Calculated properties

When cubic antiperovskite Na3OCl (+1% biaxial strain in the (001) plane) is calculated with r²SCAN, the static relative permittivity is 17.
In experiments on Zr0.5Ti0.5O2 (alloy, Pbcn) at ambient pressure, the band gap is 3.65 eV (diffuse reflectance at room temperature). We ran r2SCAN0 on ordered Zr0.5Ti0.5O2 in #115 (at 10 GPa) and found that its computed lowest direct bandgap is 5.117 eV.
As measured, GaS (phase not stated) has a band gap of 2.5 eV (indirect, bulk). We ran optB88-vdW on gallium(II) sulfide in #187 and found that its computed energy band gap is 1.3 eV.
When an ultrathin sheet of VWS2Se2 is calculated with PBE+rVV10L, the computed energy band gap is 0.0 eV.
When LiScS2 in #156 is calculated with LDA, the computed lowest direct bandgap is 1.398 eV.
We ran LDA on o-hafnium oxide in #29 (remark: doubtful: it includes the strain energy of another functional's geometry) and found that its ΔE relative to Pbca is 7.66 meV atom⁻¹.
Experimentally, TiSi2 (Cmcm) has a = 3.55, b = 13.49, c = 3.55 Å (film, X-ray diffraction, on the paper's own axes). Experimentally, unstrained TiSi2 (C49, Cmcm) has a density of 3.9 g/cm³. When C49 titanium disilicide in #63 (+1.5% biaxial strain in the (001) plane) is calculated with GGA-PBEsol, the lattice constant a is 3.570 Å, the b lattice parameter is 13.55 Å, the unit cell dimension c is 3.529 Å, the volumetric mass density is 4.049 g cm⁻³, the average nearest-neighbor distance ⟨dNN⟩ is 2.494 Å and the smallest first-neighbour distance of silicon is 2.396 Å.
We ran GGA-PBE on SnCoO2 in #47 and found that its volume per atom is 13 Å3/atom.